Calculated properties

## Tl2InMoF6 (Pmmn)
r2SCAN+U shifted to the HSE06 gap results
refractive index at long wavelengths: 1.89
electronic permittivity: 3.58
refractive index at 589 nm: 1.99
birefringence at long wavelengths: 0.099
birefringence at 589 nm: 0.155
Abbe number: 9.7

## TlCu4Se3 (P4/mmm)
r²SCAN results
bulk modulus: 51 GPa

## gamma-BiB₃O₆
GW (G₀W₀@r2SCAN) results
calculated band gap: 5.75 eV
experimental value: BiB3O6 (C2): band gap = 4.55 eV (single crystal)

## Pd₂Pt₃Cu₂ (C2/m, #12)
r²SCAN results
mean Bader basin volume (Pd): 15.1 Å³
mean Bader basin volume (Pt): 16.1 Å³
mean Bader basin volume (Cu): 10.7 Å³

## CsGaCr₂O₈ (P3̄m1, #164)
r²SCAN results
formation energy: -1.97 eV per atom

## CaCePa₂O₈ (I4̄m2, #119)
r²SCAN results
distance to the next valence band: 0.21 eV

## BaCaPd₂Al₄ (Amm2, #38)
r²SCAN results
permittivity at 633 nm (ε1): -3.6
permittivity at 633 nm (ε2): 9.8

## Ni₅Te (C2/m, #12)
r²SCAN results
field gradient Vzz (Te): 2.99 ×10²¹ V/m²
field gradient's asymmetry (Te): 0.58

## L12 Pt₃In
r²SCAN results
volume: 16.2 Å³ per atom
experimental value: volume = 15.86 Å³/atom (diffraction)

## Cs₃Y(BO₃)₂ (P3̄m1, #164)
r²SCAN results
electron mass (in the ab plane): 0.74 m_e
electron mass (along c): 0.50 m_e

## RbBiSe₂ (R3̄m, #166)
r2SCAN+rVV10 results
electron density of states mass: 0.30 m_e
effective density of conduction states at 300 K: 4.1e+18 per cm³
distance to the next conduction band: 1.30 eV
hole mass: 1.3 m_e
hole density of states mass: 11 m_e
effective density of valence states at 300 K: 8.6e+20 per cm³

## Y₃PdPt₂InSn₂ (Amm2, #38)
r²SCAN results
bulk modulus: 110 GPa

## SrPt₃P (Cmcm, #63)
r²SCAN results
nearest neighbours (Pt–P): 2.24 Å
nearest neighbours (Sr–Pt): 2.94 Å

## TiNb₂B₂ (P4/mbm, #127)
r²SCAN results
permittivity at 633 nm (ε1): 4.8
permittivity at 633 nm (ε2): 27

## Ni₃Ge₂ (R3̄m, #166)
r²SCAN results
electrons per atom (filled shells, Ni 3d): 8.9
band centre from the Fermi level (filled shells, Ni 3d): -2.34 eV
electrons per atom (filled shells, Ge 4s): 1.5
band centre from the Fermi level (filled shells, Ge 4s): -9.46 eV
electrons per atom (filled shells, Ge 4p): 2.9
band centre from the Fermi level (filled shells, Ge 4p): -4.36 eV

## Sr₂CuRhO₆ (I4/m, #87)
r²SCAN results
site moments (Cu): 0.79 μB
site moments (Rh): 1.16 μB

## Mg₂Zn₂Al₃ (C2/m, #12)
r²SCAN results
unscreened plasma energy of free electrons: 7.76 eV
least unscreened plasma energy over polarisations: 6.28 eV
lowest plasmon: 13.41 eV
plasmonic quality −ε1/ε2 at 633 nm: 0.72
sunlight absorbed by an opaque piece: 19 %
daylight through a 10 nm film: 11 %

## Cs₂SnAs₂Se₉ (P2₁, #4)
r2SCAN+rVV10 results
mean Bader basin volume (Cs): 37.1 Å³
mean Bader basin volume (Sn): 17.5 Å³
mean Bader basin volume (As): 23.8 Å³
mean Bader basin volume (Se): 32.7 Å³

## Sc₃NiGa₃ (C2/m, #12)
r²SCAN results
field gradient Vzz (Ni): 3.15 ×10²¹ V/m²
field gradient's asymmetry (Ni): 0.09
quadrupole coupling size (Ni): 12.3 MHz
highest NQR line (Ni): 6.17 MHz

## SrAl4Sb2O12 (I4/m)
r2SCAN shifted to the HSE06 gap results
refractive index at 589 nm (across c): 1.78
refractive index at 589 nm (along c): 1.81

## Na₃Sr₂PaTe₆ (C2/m, #12)
r2SCAN+rVV10 results
energy above hull: 1 meV/atom
cohesive energy: 3.86 eV/atom
density: 5.11 g/cm³
formation energy with spin-orbit coupling: -1.430 eV/atom

## CaZnP (C2/m)
r²SCAN results
bulk over shear modulus: 1.86
longitudinal sound speed: 5.48 km/s
transverse sound speed: 3.06 km/s
mean sound speed: 3.41 km/s
Debye temperature: 367 K
minimum lattice thermal conductivity: 0.85 W/(m K)

## BaBr₂·H₂O (Pnma, #62)
r²SCAN results
formation energy: -1.82 eV per atom
experimental value: formation enthalpy = -1067 kJ/mol for BaBr2(H2O), or -1.843 eV/atom (298 K)

## C4H10CaN2O5 (P-1)
r2SCAN+rVV10 results
electron density of states mass: 6.6 m_e
effective density of conduction states at 300 K: 4.3e+20 per cm³
distance to the next conduction band: 0.16 eV
hole mass: 4.5 m_e
hole density of states mass: 4.4 m_e
effective density of valence states at 300 K: 2.3e+20 per cm³